First-principles data

## K4LiIrSn9 (space group I4mm)
DFT-PBEsol results
K0: 13 GPa

## Pr6Pt4Sn3 (space group I4/mcm)
DFT-r2SCAN results
K0: 60 GPa

## Ta₃Ge (space group P4₂/n, No. 86)
r2SCAN+rVV10 results
K0: 218 GPa

## Mo₁₆Ta₂H₃Te₂₄ (space group P-1, No. 2)
DFT-r2SCAN results
K0: 37 GPa

## wolframite indium niobate
r2SCAN+rVV10 results
K0: 185 GPa
lab value: bulk modulus = 179 GPa (powder, synchrotron X-ray diffraction under pressure)

## Hf₃Sc₄S₁₂ (space group C2/m, No. 12)
r2SCAN+D4 results
K0: 39 GPa

## Bi12Hf9Te16 (space group P-3)
r2SCAN+rVV10 results
K0: 31 GPa

## Re₂NiZn₂TeO₁₄ (space group P-3, No. 147)
r2SCAN+rVV10 results
K0: 63 GPa

## AcBeGe (space group P63/mmc)
DFT-r2SCAN results
K0: 74 GPa

## sodium peroxide (Na₂O₂) (space group P-62m, No. 189)
DFT-r2SCAN results
K0: 58 GPa

## InLi₃SiTeSe₄ (space group P2₁, No. 4)
DFT-r2SCAN results
K0: 29 GPa

## YNd₂SbO₇ (space group C222₁, No. 20)
DFT-PBEsol results
K0: 140 GPa

## Al₅Nb₂ZrMgSc (space group R-3m, No. 166)
DFT-PBEsol results
K0: 113 GPa

## black dioptase (copper metasilicate)
DFT-r2SCAN results
K0: 89 GPa

## Pd₃Co₂Fe (space group Cmmm, No. 65)
DFT-r2SCAN results
K0: 179 GPa

## Cd₂Ca₃O₅ (space group R-3m, No. 166)
r2SCAN+rVV10 results
K0: 132 GPa

## GdZn8In14AlSn8Sb32 (space group P-4)
r2SCAN+rVV10 results
K0: 47 GPa

## α-osmium tetraphosphide (space group P2₁/c, No. 14)
DFT-r2SCAN results
K0: 177 GPa

## tantala (Ta₂O₅) (space group C2/m, No. 12)
r2SCAN+rVV10 results
K0: 71 GPa

## SnNb₁₂Si₅C₆ (space group P-62m, No. 189)
DFT-r2SCAN results
K0: 207 GPa

## uranium mononitride (UN) (space group R-3m, No. 166)
DFT-r2SCAN results
K0: 189 GPa
lab value: UN (Fm-3m): bulk modulus = 203 GPa

## CsTaO3 (space group C2/m)
r2SCAN+rVV10 results
K0: 75 GPa

## NiMg₁₅Si₁₆As₃₂ (space group P2, No. 3)
DFT-r2SCAN results
K0: 66 GPa

## CsLiBa2TiNb2O10 (space group C2/m)
DFT-r2SCAN results
K0: 70 GPa